NbCo2 (Fd-3m): theory against experiment

Young's modulus
- calculated, PBEsol: 335.2 GPa
- calculated, PET-OMat-S (machine-learned potential): 282.2 GPa
- calculated, LDA: 348 GPa
- experiment: 290 GPa (nanoindentation)

Lattice constant a
- calculated, PBEsol: 6.637 Å
- calculated, LDA: 6.588 Å
- experiment: 6.758 Å (C15 Cu2Mg type)

Volume
- calculated, SevenNet-0 (machine-learned potential): 12.82 Å³/atom
- calculated, TM: 12.34 Å³/atom
- calculated, PET-OMat-S (machine-learned potential): 12.65 Å³/atom
- calculated, HSE12s: 12.37 Å³/atom
- calculated, LDA: 11.92 Å³/atom
- calculated, PBE: 12.68 Å³/atom
- calculated, r2SCAN: 12.39 Å³/atom
- calculated, revTPSS: 12.36 Å³/atom
- calculated, HSE06: 12.27 Å³/atom
- calculated, PBEsol: 12.18 Å³/atom
- calculated, MACE-MPA-0 (machine-learned potential): 12.76 Å³/atom
- calculated, r2SCAN+rVV10: 12.29 Å³/atom
- experiment: 12.95 Å³/atom (diffraction)

Band gap
- calculated, PBEsol+SOC: 0.00 eV
- calculated, TM: 0.00 eV
- calculated, AM05: 0.00 eV
- calculated, r2SCAN+rVV10: 0.00 eV
- calculated, HSE06: 0.00 eV
- calculated, LDA: 0.00 eV
- calculated, revTPSS: 0.00 eV
- calculated, HSE12s: 0.00 eV
- calculated, MS1: 0.00 eV
- calculated, revPBE: 0.00 eV
- calculated, r2SCAN: 0.00 eV
- calculated, optB88-vdW: 0.00 eV
- calculated, WC: 0.00 eV
- calculated, PBEsol: 0.00 eV
- experiment: 0 eV (MgCu2 type, a metal, no gap)

Formation energy
- calculated, PBEsol: -0.202 eV/atom
- calculated, SevenNet-0 (machine-learned potential): -0.176 eV/atom
- calculated, PET-OMat-S (machine-learned potential): -0.153 eV/atom
- calculated, r2SCAN: 0.004 eV/atom
- calculated, LDA: -0.24 eV/atom
- calculated, TM: -0.15 eV/atom
- experiment: -13.7 kcal/mol, or -0.198 eV/atom (formation enthalpy, 298 K)

Debye temperature
- calculated, PET-OMat-S (machine-learned potential): 493.9 K
- calculated, PBEsol: 532.6 K
- calculated, r2SCAN+rVV10: 538.8 K
- experiment: 495 K (MgCu2 type, calorimetric, extrapolated to 0 K)